Calculated properties

Q: What does GGA-PBEsol give for SrNi3O4 (Cmmm, orthorhombic)?
A: The computed energy gap is 0.00 eV.

Task: estimate the r²SCAN result for Li3AgI4 (Amm2, orthorhombic).
Answer: energy relative to the I-42m ordering 0.265 meV/atom

Q: What does r²SCAN give for Al2Se3 (Pna2_1, orthorhombic) (+1.6% [100] uniaxial strain)?
A: The computed minimum vertical band gap is 1.497 eV.
As measured, unstrained Al2Se3 (wurtzite, P63mc) has a band gap of 3.1 eV (298 K).

Task: estimate the optB88-vdW result for CCl3F3Si (C2/m).
Answer: computed minimum vertical band gap 5.519 eV

Q: What does GGA-PBEsol give for CO2 (C2/m, monoclinic)?
A: The V/N is 10.2 A^3/atom.
In experiments on CO2 (Pa-3), the volume is 14.82 Å³/atom (150 K, diffraction).

Q: What does HSE give for NaLiRaSnSe4 (I-4, tetragonal) (ε_biax = -2.4% in the (001) plane)?
A: The computed energy gap is 3.04 eV.

Task: estimate the GGA-PBEsol result for Mn3ZnGe2 (P6/mmm, hexagonal) (remark: without LO-TO splitting).
Answer: highest Γ-point phonon frequency 336 cm^-1

Q: What does GGA-PBEsol give for Tl2LiMnH6 (P-3m1)?
A: The frequency of the lowest Γ-point optical mode (negative values denote imaginary frequencies) is -62.71 cm^-1.

Task: estimate the HSE result for Zr3Mo3Ge2Si (P-62m, hexagonal).
Answer: ΔE_f -0.66 eV atom⁻¹

Q: What does r²SCAN give for Ba3Ag3AuIn2 (Cm, monoclinic) (ε_biax = +0.5% in the (100) plane)?
A: The computed energy gap is 0.00 eV.

Task: estimate the PET-OMAD-S+D3(BJ) (machine-learned potential) result for PbCd2ZnSe4 (P1, triclinic).
Answer: ΔE_f -0.43 eV atom⁻¹

Q: What does GGA-PBEsol give for HfTi3Co2Au2 (Cm, monoclinic) (at a pressure of 10 GPa)?
A: The mean density of states in a window of roughly ±0.4 eV centred on E_F is 0.858 states/eV per atom.

Q: What does GGA-PBEsol give for K2Cu (P6/mmm, hexagonal)?
A: The mean density of states in a window of roughly ±0.2 eV centred on E_F is 0.384 states/eV per atom, the avg. Fermi velocity v_F is 6.519 10⁵ m/s, the elastic stiffness constant C11 is 11.67 GPa, the elastic stiffness constant C12 is 17.38 GPa, the elastic stiffness constant C13 is 1.44 GPa and the elastic stiffness constant C33 is 22.18 GPa.

Task: estimate the GGA-PBEsol result for Li2Ta2Se3S (P3m1, trigonal).
Answer: elastic stiffness constant C13 42.00 GPa, elastic stiffness constant C33 119.0 GPa, elastic stiffness constant C44 48.68 GPa, VRH Poisson's ratio 0.219, polycrystalline longitudinal sound velocity 4.440 km s⁻¹ and transverse wave speed c_T in a polycrystalline solid 2.664 km s⁻¹

Q: What does GGA-PBEsol give for InS (Pnnm) (+3% shear strain between [010] and [001])?
A: The hole effective mass m_h* harmonically averaged over directions is 0.322 m0, the strain energy E_s is 1.434 meV/atom and the tangential stress is 0.670 GPa.

Task: estimate the PET-MAD-S 1.6 (machine-learned potential) result for Ag3SnF7 (R3m, rhombohedral).
Answer: bulk modulus B 58 GPa

Task: estimate the r2SCANh result for MgAl2SnO6 (R3, rhombohedral).
Answer: computed minimum vertical band gap 5.155 eV

Q: What does TM give for Ag2HgSiSe2Te2 (Cm, monoclinic) (Cm ordered phase, 50% dissimilar pairs) (remark: doubtful: it includes the strain energy of another functional's geometry)?
A: The energy relative to the Fmm2 ordering is -1.863 meV/atom.

Q: What does DD-RSH-CAM give for C4H6N6O3 (C2/c, monoclinic) (at a pressure of 3 GPa)?
A: The computed minimum vertical band gap is 5.185 eV.

Task: estimate the HSE result for Ca2Ta2O7 (Fd-3m) (-2% biaxial strain in the (001) plane).
Answer: computed energy gap 3.74 eV

Q: What does optB88-vdW give for SrPdIn3Ga (Cm, monoclinic)?
A: The mean density of states in a window of roughly ±0.4 eV centred on E_F is 0.401 states/eV per atom.

Task: estimate the r²SCAN result for cubic Hf3N4 (ε_biax = -1.5% in the (110) plane).
Answer: strain energy E_s 6.516 meV/atom and mean in-plane normal stress in the tension-positive convention -6.708 GPa

Task: estimate the HSE result for BaCaPb (Pnma) (-1.5% biaxial strain in the (100) plane).
Answer: computed energy gap 0.67 eV

Q: What does GGA-PBEsol give for TaTiCo6 (Pmm2, orthorhombic) (ε_biax = -1% in the (001) plane)?
A: The a is 4.016 angstrom, the unit-cell edge length b is 4.982 angstrom, the c is 4.557 angstrom, the density ρ is 10.61 g/cm³, the mean nearest-neighbour distance is 2.443 angstrom and the smallest first-neighbour distance of titanium is 2.486 angstrom.